| Crystal | Space group | Functional | Remark | Volume per atom [Å³/atom] | lab value |
|---|---|---|---|---|---|
| ordered CdS$_{0.5}$Te$_{0.5}$ | R3m, #160 | r²SCAN | - | 30.1 | - |
| Ag12InAu3 | Fmm2 | MACE-MPA-0 (machine-learned potential) | - | 18.2 | - |
| ordered Cd$_{0.5}$Hg$_{0.5}$S$_{0.25}$Se$_{0.75}$ | P3m1, #156 | r²SCAN | - | 28.3 | - |
| FeBi$_{2}$HfO$_{6}$ (iron bismuth hafnium oxide) | P2$_{1}$/c, #14 | HSE | - | 13.1 | - |
| Ta$_{2}$WO$_{6}$ (tantalum tungsten oxide) | C2/m, #12 | PET-OMat-S (machine-learned potential) | doubtful | 12.3 | - |
| ordered In$_{0.75}$Ga$_{0.25}$As | Amm2, #38 | optPBE-vdW | - | 30.1 | - |
| CaAuAlGe (calcium gold aluminum germanide) | R3m, #160 | GGA-PBEsol | - | 21.1 | - |
| RhNi intermetallic | I4$_{1}$/amd, #141 | GGA-PBEsol | - | 12.0 | - |
| ordered Hf$_{3}$Te$_{0.75}$S$_{0.25}$ | P1, #1 | HSE | - | 21.3 | - |
| Co$_{5}$Ag$_{3}$ intermetallic | Imm2, #44 | GGA-PBEsol | - | 12.9 | - |
| ordered HfPtS$_{1.5}$Se$_{2.5}$ | Cm, #8 | rVV10 | - | 22.8 | - |
| AgHg$_{2}$GaSe$_{3}$S | Cm, #8 | r²SCAN | - | 26.3 | - |
| delafossite copper indium oxide | R-3m, #166 | r²SCAN | - | 13.7 | volume = 13.60 Å³/atom (diffraction) |
| La$_{2}$Y$_{3}$Bi$_{4}$Sb (lanthanum yttrium bismuth antimonide) | Imm2, #44 | GGA-PBEsol | - | 31.9 | - |
| Pr2SOTe | F222 | SevenNet-l3i5 (machine-learned potential) | - | 25.5 | - |
| ordered Sr$_{0.5}$Ca$_{0.5}$Co$_{2}$GaB | C2, #5 | r²SCAN | - | 15.0 | - |